Resistivity at 300 K: theory against experiment

### Nb3B4 (Immm)
| source | value | notes |
|---|---|---|
| r2SCAN meta-GGA | 9.86 μΩ cm | calculated |
| DFT (PBEsol) | 8.983 μΩ cm | calculated |
| phonons alone in r2SCAN, at 300 K | 9.78 μΩ cm | calculated |
| lab | 34 μΩ cm | 298 K |
| lab | 33.5 μΩ cm | 300 K |

### Mo2Ga2C (P63/mmc)
| source | value | notes |
|---|---|---|
| r2SCAN meta-GGA | 27 μΩ cm | calculated |
| DFT (PBEsol) | 24.22 μΩ cm | calculated |
| phonons alone in r2SCAN, at 300 K | 27.55 μΩ cm | calculated |
| lab | 52.5 μΩ cm | polycrystal, 295 K |

### PdTe2 (P-3m1)
| source | value | notes |
|---|---|---|
| PBEsol+SOC | 21 μΩ cm | calculated |
| DFT (PBEsol) | 17.76 μΩ cm | calculated |
| r2SCAN meta-GGA | 23.34 μΩ cm | calculated |
| lab | 60 μΩ cm | CdI2 type, ceramic, 300 K, electrical resistivity |

### hcp Cd
| source | value | notes |
|---|---|---|
| DFT (PBEsol) | 7.796 μΩ cm | calculated |
| r2SCAN meta-GGA | 11.38 μΩ cm | calculated |
| lab | 6.83 μΩ cm | 273 K |

### ScAuGe (P63mc)
| source | value | notes |
|---|---|---|
| DFT (PBEsol) | 52.8 μΩ cm | calculated |
| lab | 60 μΩ cm | polycrystal, 300 K |

### Zr4Al3 (P6/mmm)
| source | value | notes |
|---|---|---|
| DFT (PBEsol) | 25.48 μΩ cm | calculated |
| r2SCAN meta-GGA | 22.95 μΩ cm | calculated |
| lab | 105.6 μΩ cm | 293 K |

### α-MoSi2
| source | value | notes |
|---|---|---|
| DFT (PBEsol) | 14.53 μΩ cm | calculated |
| phonons alone in r2SCAN, at 300 K | 14.59 μΩ cm | calculated |
| r2SCAN meta-GGA | 14.59 μΩ cm | calculated |
| lab | 22 μΩ cm | tetragonal |

### pyrite-type PtBi2 (Pa-3)
| source | value | notes |
|---|---|---|
| r2SCAN meta-GGA | 23 μΩ cm | calculated |
| PBEsol+SOC | 37 μΩ cm | calculated |
| lab | 40 μΩ cm | single crystal, 300 K, dc transport in the |